{"formula": "In2GaAlO6", "sg": "Cm", "xc": "HSE06@PBE", "calculated largest Eg near the Fermi energy [eV]": 3.370, "calculated energy of the lowest unoccupied state relative to the highest occupied state [eV]": 3.370}
{"formula": "magnesium zinc sulfide (MgZn2S3)", "sg": "P3m1, #156", "case": "v(Zn)^{0} (site 2 of 2), biaxial ε∥ = +1% in (0001) ({111} in cubic indices), 24 atoms/cell", "xc": "DFT-PBE", "remark": "doubtful: the moment doesn't fit the electron count, so bands are partly filled on this k-mesh", "calculated largest Eg near the Fermi energy [eV]": 2.413, "calculated energy of the lowest unoccupied state relative to the highest occupied state [eV]": 0.000}
{"formula": "magnesium orthotitanate (Mg2TiO4)", "sg": "P4122, #91", "xc": "DFT (LDA)", "calculated largest Eg near the Fermi energy [eV]": 3.474, "calculated energy of the lowest unoccupied state relative to the highest occupied state [eV]": 3.474}
{"formula": "CdInAlO4", "sg": "Cm", "case": "neutral Al-on-In antisite, under -1.6% of biaxial strain in the (11-20) plane (on the ordered crystal's own axes), 28-atom cell", "xc": "DFT-HSE06", "calculated largest Eg near the Fermi energy [eV]": 2.519, "calculated energy of the lowest unoccupied state relative to the highest occupied state [eV]": 2.519}
{"formula": "Na5Cl4Br", "sg": "C2/m", "case": "Li substituting for Na (site 3 of 3), 1 in 15", "xc": "DFT (LDA)", "calculated largest Eg near the Fermi energy [eV]": 3.966, "calculated energy of the lowest unoccupied state relative to the highest occupied state [eV]": 3.966}
{"formula": "o-hafnium oxide", "sg": "Pca21, #29", "case": "v(Hf)^{0}, 24-atom supercell", "xc": "HSE03", "calculated largest Eg near the Fermi energy [eV]": 3.308, "calculated energy of the lowest unoccupied state relative to the highest occupied state [eV]": 0.790, "total spin moment ms of the cell [Bohr magnetons]": 4, "largest local spin magnetic moment μ_spin [Bohr magnetons]": 0.861, "expt.": "undoped HfO2 (monoclinic, P21/c): band gap 5.8 eV"}
{"formula": "CsSb2S4", "sg": "P-1", "case": "neutral Cs vacancy, 28-atom cell", "xc": "PBE0", "remark": "doubtful", "calculated largest Eg near the Fermi energy [eV]": 2.020, "expt.": "undoped CsSb2S4 (P-1): optical gap 2.05 eV (at an unstated temperature)"}
{"formula": "ordered GaP0.4As0.4Sb0.2", "sg": "Cm, #8", "xc": "r2SCANh", "calculated largest Eg near the Fermi energy [eV]": 0.507, "calculated energy of the lowest unoccupied state relative to the highest occupied state [eV]": 0.507}
{"formula": "chromia (Cr2O3)", "sg": "R-3c, #167", "case": "Li(i)^{0}, 40-atom supercell", "xc": "DFT-PBEsol", "calculated largest Eg near the Fermi energy [eV]": 1.325, "calculated energy of the lowest unoccupied state relative to the highest occupied state [eV]": 0.000, "expt.": "undoped Cr2O3 (eskolaite, R-3c): band gap 3.5 eV"}
{"formula": "CaFCl", "sg": "P4/nmm, #129", "case": "Cl(i)^{0}, 24-atom supercell at +0.75% (001) epitaxial strain", "xc": "DFT (LDA)", "remark": "doubtful: the moment doesn't fit the electron count, so bands are partly filled on this k-mesh", "calculated largest Eg near the Fermi energy [eV]": 2.291, "calculated energy of the lowest unoccupied state relative to the highest occupied state [eV]": 0.000}
{"formula": "MnIn2O4", "sg": "I41/amd", "xc": "r2SCAN+rVV10", "calculated largest Eg near the Fermi energy [eV]": 0.927, "calculated energy of the lowest unoccupied state relative to the highest occupied state [eV]": 0.927}
{"formula": "cubic BaZrO3", "sg": "Pm-3m", "case": "Hf substituting for Zr, 1 in 7", "xc": "HSE06@PBE", "calculated largest Eg near the Fermi energy [eV]": 5.137, "calculated energy of the lowest unoccupied state relative to the highest occupied state [eV]": 5.137, "expt.": "undoped BaZrO3 (Pm-3m): band gap 5.02 eV (powder, diffuse reflectance)"}